r2SCAN+D3(BJ) gives Ga<sub>2</sub>In<sub>2</sub>SSe<sub>3</sub> in P3m1, #156 (biaxial ε<sub>∥</sub> = -1%, (0001) plane) a computed band-gap energy of 1.0 eV.
Experimentally, TiO2 (Pbcn) has an optical gap of 3.18 eV (nanostructure, roughly, taken as an indirect gap, at an unstated temperature, by EELS and diffuse reflectance, on a nanocrystalline powder). DFT (LDA) gives TiO2-II in Pbcn a computed band-gap energy of 2.5 eV.
DFT-PBE predicts that Ti<sub>2</sub>ZrPb<sub>3</sub>O<sub>9</sub> in Pm, #6 (+3.6% equibiaxial strain in (001), other strain components zero) has a computed band-gap energy of 2.1 eV.
DFT-PBE predicts that InGa<sub>5</sub>N<sub>6</sub> in P3m1, #156 (biaxial ε<sub>∥</sub> = +1%, (0001) plane) has a computed band-gap energy of 0.7 eV.
DFT-PBE gives GaAl<sub>2</sub>P<sub>3</sub> in Imm2, #44 a computed band-gap energy of 1.7 eV.
Experiment gives SrRuO3 (Pnma) at ambient pressure a band gap of 0 eV (a metal, no gap). DFT-PBEsol gives SrRuO3 in Cmcm (at 20 GPa) a computed band-gap energy of 0.0 eV.
MS2 gives a sheet of ZrSSe a computed band-gap energy of 0.9 eV.
revTPSS gives TaSi3Ge4 in P-43m a computed band-gap energy of 0.0 eV.